{"compound": "Zn3SSeTe", "space_group": "Cm", "system": "+3.38% shear strain between [001] and [010]", "method": "CHGNet 0.3.0 (machine-learned potential)", "energy relative to the unstrained cell [meV/atom]": 1.483, "shear stress [GPa]": 0.501}
{"compound": "In6GaAs3Sb4", "space_group": "Cm", "system": "at 1 GPa", "method": "DFT-PBEsol", "volume [Å³/atom]": 30.2}
{"compound": "LaAgAs", "space_group": "P63/mmc", "method": "optB88-vdW", "lowest optical phonon at the zone centre (negative if imaginary) [cm⁻¹]": 39.70}
{"compound": "Mo5W", "space_group": "P4/mmm", "method": "DFT (LDA)", "remark": "doubtful", "density of states within about 0.2 eV of the Fermi level [states/eV per atom]": 0.558}
{"compound": "CuBiW2O8", "space_group": "P1", "system": "+1% biaxial strain in the (001) plane", "method": "DFT-PBEsol", "volume [Å³/atom]": 13.4, "lab value": "unstrained CuBiW2O8 (P1): volume = 13.12 Å³/atom (diffraction)"}
{"compound": "CoPd", "space_group": "P4/mmm", "method": "DFT-PBEsol", "remark": "not the ground state", "density [g/cm³]": 10.71, "mean distance to the nearest neighbour [Å]": 2.567, "lattice constant a [Å]": 3.106, "lattice constant c [Å]": 2.658, "mean distance from the Co site to its 14 nearest neighbours [Å]": 2.734}
{"compound": "Na2LiAg2AuC6", "space_group": "C2", "method": "PET-OMat-S+D3(BJ) (machine-learned potential)", "volume [Å³/atom]": 19.1}
{"compound": "Y2ScAlN4", "space_group": "Pmmm", "method": "r²SCAN+SOC", "theoretical smallest direct gap [eV]": 0.793}
{"compound": "MgYZn4", "space_group": "P6/mmm", "method": "DFT-r2SCAN", "energy of formation [eV/atom]": -0.33}
{"compound": "Bi2WO6", "space_group": "Aea2", "method": "DFT-r2SCAN", "volume [Å³/atom]": 14.0, "lab value": "Bi2WO6 (Pca21): volume = 13.53 Å³/atom (296 K, diffraction)"}
{"compound": "MgCdZn5S7", "space_group": "R3m", "method": "MACE-MPA-0 (machine-learned potential)", "bulk modulus [GPa]": 64}
{"compound": "MgZrRuRh", "space_group": "P4mm", "method": "PET-OMat-S (machine-learned potential)", "elastic constant C44 [GPa]": 52.84, "Poisson's ratio (Hill average)": 0.295, "longitudinal speed of sound in a polycrystal [km/s]": 5.271, "transverse speed of sound in a polycrystal [km/s]": 2.841, "elastic Debye temperature [K]": 371.2}